First-principles data

r2SCAN+rVV10 run on AuRb4I2Cl (P2/m, no. 10) finished: volume = 42.9 Å³ per atom
DFT-r2SCAN run on NiScGe (Pnma, no. 62) finished: volume = 15.4 Å³ per atom
r2SCAN+rVV10 run on AuCdNaTe2 (Pccm, no. 49) finished: volume = 29.6 Å³ per atom
r2SCAN+rVV10 run on KLiPuCl6 (P-31c) finished: volume = 28.6 Å³ per atom
DFT-r2SCAN run on MgCuSi2O6 (C2/c, no. 15) finished: volume = 10.3 Å³ per atom
r2SCAN+rVV10 run on elpasolite AmNaCs2Cl6 finished: volume = 31.2 Å³ per atom
r2SCAN+rVV10 run on C6H8AuN3 (C2/m, no. 12) finished: volume = 10.0 Å³ per atom [measured: volume = 10.48 Å³/atom (100 K, diffraction)]
r2SCAN+rVV10 run on YAgKBr6 (C2, no. 5) finished: volume = 33.8 Å³ per atom
DFT-r2SCAN run on C14 Ru2Gd finished: volume = 17.9 Å³ per atom
r2SCAN+rVV10 run on Na2LiBi (P63/mmc) finished: volume = 26.8 Å³ per atom
r2SCAN+U run on PuMgRa2O6 (Fm-3m, no. 225) finished: volume = 15.2 Å³ per atom
DFT-r2SCAN run on Zn2Ir7Sr3 (R-3m, no. 166) finished: volume = 18.2 Å³ per atom